Simulation summary

According to r²SCAN, Heusler Pd2ScSn (remark: metallic, and in good metals electrons carry most of the heat) has an electronic thermal conductivity κe at 300 K estimated using the Wiedemann-Franz law of 16 W m-1 K-1, a Pugh's ratio B/G of 3.66, a compressional wave velocity of 4.58 km s⁻¹, a speed of sound (transverse waves) of 2.05 km s⁻¹, an average elastic wave velocity vm of 2.31 km s⁻¹, a Debye temperature TD of 265 K and a minimum lattice thermal conductivity κ_min of 0.72 W m-1 K-1. In the lab, it shows a Debye temperature of 277 K (cubic L21 Heusler, ceramic, calorimetric, relaxation calorimetry).